Simulation summary

We ran r²SCAN+rVV10 on Mg4SSeTe2 (Aem2) and found that its computed energy gap is 2.77 eV.
When ZnTe is calculated with HSE06@PBE, the computed energy gap is 1.92 eV. In the lab, it shows a band gap of 2.39 eV (2 K).
When Ge2Si9C (P3m1, No. 156) ((0001)-plane biaxial strain: -0.8%) is calculated with PBE+D3, the computed energy gap is 0.00 eV.
When TiVO4 (I41md, No. 109) is calculated with PBE+U, the computed energy gap is 1.34 eV.
When In2NP (Pmc21, No. 26) (uniaxial [100] strain of -2%) is calculated with PBEsol, the computed energy gap is 0.00 eV.
When VSnS4 (P2/m, No. 10) (same cell size and shape as VSnSe4) is calculated with PBE+D3(BJ), the computed energy gap is 0.00 eV.
When SnReO5 (I4mm, No. 107) (under an applied pressure of 1.5 GPa) is calculated with PBE, the computed energy gap is 0.00 eV.
When ZrTiI8 (C2, No. 5) (-1.5% equibiaxial strain in (100), other strain components zero) is calculated with r²SCAN+D3(BJ), the computed energy gap is 1.28 eV.
We ran PBE0@PBE on NaLaHf2O6 (P4/mmm, No. 123) (under an applied pressure of 9 GPa) and found that its computed energy gap is 6.14 eV.
We ran HSE06@PBE on TaNbO5 (Pm, No. 6) and found that its computed energy gap is 3.64 eV.
When rutile (TiO2) ((001)-plane biaxial strain: -1.2%) is calculated with PBE, the computed energy gap is 1.84 eV. Experimentally, unstrained TiO2 (rutile, P42/mnm) has a band gap of 3.01 eV.
When HfTiGe2 (Pmma, No. 51) ((001)-plane biaxial strain: +1.5%) is calculated with PW91, the computed energy gap is 0.00 eV.
We ran LDA on PbF4 (I4/mmm, No. 139) (under an applied pressure of 8 GPa) and found that its computed energy gap is 1.89 eV.
When AlGa (P4/mmm, No. 123) (under an applied pressure of 2 GPa) is calculated with rVV10, the computed energy gap is 0.00 eV.
We ran SCAN on Na3YCl6 (R-3, No. 148) and found that its computed energy gap is 5.88 eV.
We ran LDA on Li2BiNbSe6 (P4/m) (at 2 GPa) and found that its computed energy gap is 0.00 eV.